Simulation summary

Compound, Space group, Case, Theory, Remark, Ionization potential (IP) [eV], observed
Sn₃PbO₄, -, two-dimensional (2D) nanosheet, PBE+D3(BJ), doubtful, 5.35, -
Cd2SSe, R3m, "(11-20) surface, 8.6 Å film", PBEsol, -, 5.82, -
InGaAl₂N₄, P3m1, "(112̄0) surface, 4.8 Å thick film", HSE06@PBE, -, 6.14, -
zirconium disulphide, P6₃mc, "two-dimensional (2D) nanosheet, 2-layer stack", HSE06@PBE, -, 6.90, "ZrS2 (P-3m1): ionisation energy 6.9 eV (single crystal, (001) face, photoemission threshold)"
Ga₂TeSe, R3m, "two-dimensional (2D) nanosheet, 3-layer stack", PBE+D3(BJ), doubtful, 4.45, -
Ga5P2As3, Imm2, "(100) surface, 5.9 Å film", PBEsol, -, 5.15, -
LiBiCl₄, C2/m, "two-dimensional (2D) nanosheet, number of layers: 1", PBE0@PBE, -, 8.50, -
Ga₂AlSb₃, P3m1, "(112̄0) surface, 6.6 Å thick film", PBE, -, 4.70, -
orthorhombic plumbous chloride, -, "(010) surface, 9.0 Å thick film", HSE06@PBE, -, 7.82, -
MgScSe2I, I-4m2, "(100) surface, 8.5 Å film", PBEsol, -, 5.14, -
gallium monosulfide, -, "neutral S-site vacancy (VS) in a sheet, 36 atoms/cell", HSE06@PBE, doubtful, 6.22, -
NaLiNb₂Br₁₂, Pc, "two-dimensional (2D) nanosheet, number of layers: 1", HSE06@PBE, -, 7.45, -